DFT results

formula & symmetry & case & functional & remark & result & measured \\
\hline
2H-indium arsenide & - & Si_In, 12.5% Si doping & PBEsol & - & unit-cell parameter a 4.285 angstrom; unit cell dimension c 6.914 angstrom; mean dopant–neighbour distance over the 4 closest atoms 2.440 angstrom; relative variation of the volume per atom -2.611 % & - \\
SnGeSi & Pmm2 & - & PBE+SOC & - & average DOS within approximately ±0.4 eV of the Fermi level 0.101 states/eV per atom & - \\
CaF2-type cobalt disilicide & - & (111) facet, 15.4 Å thick film & SevenNet-0 (machine-learned potential) & - & surface formation energy 0.86 J/m2 & - \\
TiSi2-type titanium digermanide & - & (001) facet, 10.9 Å thick film & PET-OMat-S (machine-learned potential) & - & surface formation energy 1.33 J/m2 & - \\
ordered Si₀.₅Ge₀.₅ & P1, No. 1 & Ge_Si⁰ (site 6 of 6), 48 atoms/cell & SCAN & - & calculated largest gap near EF 0.746 eV; calculated occupied-unoccupied gap 0.746 eV & Si0.5Ge0.5 (alloy, amorphous): optical gap 1.45 eV (film, hydrogenated a-Si,Ge:H, about 50 at.% Ge, glow discharge, Tauc plot) \\
W₄Te₃SSe₄ & Pm, No. 6 & - & r2SCAN+rVV10 & - & V/N 22.4 A^3/atom & - \\
CaAgAs & P6₃/mmc, No. 194 & (11-20) facet, 4.4 Å thick film & PBEsol & - & surface formation energy 0.90 J/m2 & - \\
monoclinic gallium telluride & C2/m, No. 12 & isolated sheet, 1-layer & PBE+D3(BJ) & doubtful: the k-mesh, or the interpolation on it, may be too coarse & nearest-neighbor distance averaged over all atoms 2.554 angstrom; separation of the outermost nuclei along the surface normal 5.467 angstrom; unit-cell parameter a 4.199 angstrom; b lattice parameter 23.25 angstrom & - \\
Si₃H & P-3m1, No. 164 & isolated sheet, 1-layer & HSE06@PBE & - & electron affinity χ 3.45 eV & - \\
niobium diselenide & P6₃/mmc, No. 194 & isolated sheet, 4-layer stack & r²SCAN & - & WF 5.70 eV & NbSe2 (P63/mmc): work function 5.9 eV \\
B33 ZrNi & Cmcm & (001) surface, 6.1 Å film & r²SCAN & - & WF 3.85 eV & - \\
ReCoSi2 & P21 & (001) surface, 4.7 Å film & PBEsol & - & nearest-neighbor distance averaged over all atoms 2.354 angstrom; vertical distance between the film's topmost and bottommost nuclei 3.128 angstrom; shortest nearest-neighbor distance 2.285 angstrom & - \\
PdNiSi₂ & Pmc2₁, No. 26 & (010) facet, 5.8 Å thick film & PBEsol & - & average DOS within approximately ±0.2 eV of the Fermi level 0.539 states/eV per atom & - \\
rutile MgF2 & P42/mnm & (101) surface, 5.2 Å film & r²SCAN & - & nearest-neighbor distance averaged over all atoms 1.917 angstrom; vertical distance between the film's topmost and bottommost nuclei 3.957 angstrom; shortest nearest-neighbor distance 1.884 angstrom & - \\
Ca₂Y₂CAs₂ & P-6m2, No. 187 & - & PET-OMat-S (machine-learned potential) & without LO-TO splitting & top zone-centre optical mode 382 cm-1 & - \\
NbAsP & C2/m, No. 12 & - & PBEsol & - & average DOS within approximately ±0.4 eV of the Fermi level 0.173 states/eV per atom & - \\
Sb₂SeTe₂ & R3m, No. 160 & V_Se⁰, 35 atoms/cell & PBE+D3(BJ) & - & avg. 1NN radial relaxation around the defect (+ outward, − inward) -0.100 angstrom; maximum change in position of a host atom 0.105 angstrom & - \\
NaLiCl2 & P4/mmm & - & PBEsol & - & elastic tensor component C33 63.44 GPa; elastic tensor component C44 15.85 GPa; νH 0.249; vL (polycrystal) 5.087 km s⁻¹; S-wave velocity of the polycrystalline material 2.941 km s⁻¹; ΘD (elastic) 362.2 K & - \\
ZrTiN2 & Pmmn & neutral Ti vacancy, 32-atom cell, from the pure elements & PBE & - & ΔEf 3.20 eV & - \\
B2 iron monoaluminide & - & (110) facet, 8.3 Å thick film & r²SCAN & - & net spin moment 1.08 μB/atom & - \\
NaBiSe₂ & I4₁/amd, No. 141 & - & PBEsol+D3(BJ) & doubtful: it includes the strain energy of another functional's geometry & formation enthalpy -0.71 eV atom⁻¹ & - \\
KNi₂Se₂ & I4/mmm, No. 139 & Ni_Se⁰, relative to the pure elements, supercell of 25 atoms & r²SCAN & doubtful: it includes the strain energy of another functional's geometry & ΔEf 2.86 eV & - \\
IGZO & R3m, No. 160 & - & MACE-MPA-0 (machine-learned potential) & - & formation enthalpy -1.80 eV atom⁻¹ & - \\
Cd₂ZnSTe₂ & Cm, No. 8 & - & PET-OMAD-S (machine-learned potential) & - & V/N 28.6 A^3/atom & - \\